Within RPBE against the same mixture, Co2 Na2 O5 Zn1 (C2/m, no. 12) (compare: mixture) is found to have a RPBE reaction energy for formation from the competing phases of 48 meV/atom.
Within r²SCAN+rVV10, rubidium lead trichloride (RbPbCl3) (P4/mbm, no. 127) is found to have a density ρ of 4.63 g/cm³, an E_compound − E_competing phases of 76 meV/atom and a cohesive energy (E_coh) of 3.32 eV per atom.
Within r²SCAN, Pd1 Rh1 (P-3m1, no. 164) is found to have a maximum atomic magnetic moment μ_max of 1.31 μ_B, a saturation magnetization of 0.69 T, an abs(P(E_F)) of 19 % and an energy advantage of parallel spin alignment over the best alternative arrangement of 16 meV per magnetic atom.
Within r²SCAN, Ba1 C2 O6 Pb1 (Pmn21, no. 31) is found to have a net magnetization of 0.00 μB/atom.
Pt1 Zr2 (Pnma, no. 62) (no spin) was studied in r²SCAN, where its calculated E_g equals 0.00 eV.
trirutile Cr2WO6 was studied in r²SCAN with spin-orbit coupling in second variation, where its magnetic anisotropy energy density K calculated with the r²SCAN functional equals 0.07 MJ/m³, its magnetic anisotropy energy (MAE) per magnetic atom calculated with the r²SCAN functional equals 0.021 meV and its orbital contribution μ_L to the moment of the most magnetic atom in r²SCAN equals -0.030 μ_B.
Within r²SCAN, Cu1 Na4 Ni1 S4 (P-1, no. 2) is found to have a maximum atomic magnetic moment μ_max of 1.32 μ_B, a saturation magnetization of 0.00 T and an energy advantage of parallel spin alignment over the best alternative arrangement of -36 meV per magnetic atom.
F3 N1 Na2 Sr2 (R-3m, no. 166) was studied in HSE, where its calculated E_g equals 2.21 eV.
Within r²SCAN+U, Cr1 Cs2 O4 Rb1 (P21, no. 4) is found to have a density ρ of 4.43 g/cm³ and an E_compound − E_competing phases of 3 meV/atom.
Within r²SCAN+rVV10, Hf2RhIrBi2 (P-4m2) is found to have a V/N of 21.6 Å³/atom.
calcium metatantalate (CaTa2O6) (Pmc21, no. 26) was studied in r²SCAN, where its enthalpy of formation equals -3.26 eV per atom.
As1 Cu3 S4 (I-42m, no. 121) was studied in HSE, where its calculated E_g equals 0.74 eV. In the lab, it shows a band gap of 1.2 eV.
Cl3 N3 S3 (P21/m, no. 11) was studied in r²SCAN+rVV10, where its density ρ equals 2.24 g/cm³, its E_compound − E_competing phases equals 386 meV/atom and its cohesive energy (E_coh) equals 2.87 eV per atom. Measurements on Cl3 N3 S3 (phase not stated) find a density of 2.09 g/cm³.
Within r²SCAN+U, F6 Na2 Ni1 Pd1 (R3, no. 146) is found to have an enthalpy of formation of -2.32 eV per atom.
Na2Al3F11 (Cmcm) was studied in r²SCAN+rVV10, where its density ρ equals 2.98 g/cm³, its E_compound − E_competing phases equals 58 meV/atom and its cohesive energy (E_coh) equals 5.11 eV per atom.
Within r²SCAN+D4, Br1 Ir1 Se2 (Pca21, no. 29) is found to have an E_compound − E_competing phases of -84 meV/atom.
Within r²SCAN+rVV10, In1 K1 S2 (R-3m, no. 166) is found to have a density ρ of 3.83 g/cm³, an E_compound − E_competing phases of 10 meV/atom and a cohesive energy (E_coh) of 3.58 eV per atom.
Within HSEsol, Br2 Ca1 Cu2 Te1 (P-3m1, no. 164) is found to have a calculated E_g of 0.29 eV.
Co4 P3 Y1 (P4/mmm, no. 123) was studied in r²SCAN, where its V/N equals 12.7 Å³/atom.
Ta3Ni2SiB (Fd-3m) (no spin) was studied in r²SCAN, where its V/N equals 13.2 Å³/atom.
Within r²SCAN, Cr1 Ge2 Na1 O6 (C2/c, no. 15) (remark: the magnetic order is undecided) is found to have a net magnetization of 0.30 μB/atom.
rubidium hexafluorozirconate (Rb2ZrF6) (P-3m1, no. 164) was studied in DD-r²SCANH with spin-orbit coupling, where its calculated E_g equals 12.80 eV.
Within r²SCAN, Sc2CrBe3 (R-3m) is found to have a density ρ of 3.29 g/cm³, an E_compound − E_competing phases of 167 meV/atom, a cohesive energy (E_coh) of 3.83 eV per atom and a Fermi-level density of states of 0.59 per eV per atom.
Zn2PbSb2 (I4cm) was studied in r²SCAN, where its enthalpy of formation equals -0.03 eV per atom.
Within r²SCAN, F7 Lu1 Tl1 Y1 (Cmcm, no. 63) is found to have a net magnetization of 0.00 μB/atom.
Ba3 Co1 Fe1 O7 (Cm, no. 8) was studied in r²SCAN+U, where its enthalpy of formation equals -2.12 eV per atom.
Fe1 Hf5 Te2 (I4/mcm, no. 140) (no spin) was studied in r²SCAN+rVV10, where its density ρ equals 12.39 g/cm³, its cohesive energy (E_coh) equals 5.81 eV per atom and its Fermi-level density of states equals 0.73 per eV per atom.
Ca2FeNbO6 (R3) was studied in r²SCAN+U, where its density ρ equals 4.53 g/cm³ and its E_compound − E_competing phases equals 20 meV/atom.
Li4 O6 Ti1 Zr1 (C2, no. 5) was studied in r²SCAN, where its V/N equals 9.3 Å³/atom.
Cl6 Cs1 V1 (R-3m, no. 166) was studied in r²SCAN+rVV10, where its density ρ equals 2.88 g/cm³ and its cohesive energy (E_coh) equals 3.26 eV per atom.
Within r²SCAN+rVV10, C3 Hg1 K1 N3 (P21, no. 4) is found to have a V/N of 18.8 Å³/atom.
Co3 Ge2 Mn2 Ni1 (I-42d, no. 122) was studied in r²SCAN, where its density ρ equals 8.66 g/cm³, its cohesive energy (E_coh) equals 4.43 eV per atom and its Fermi-level density of states equals 0.203 per eV per atom.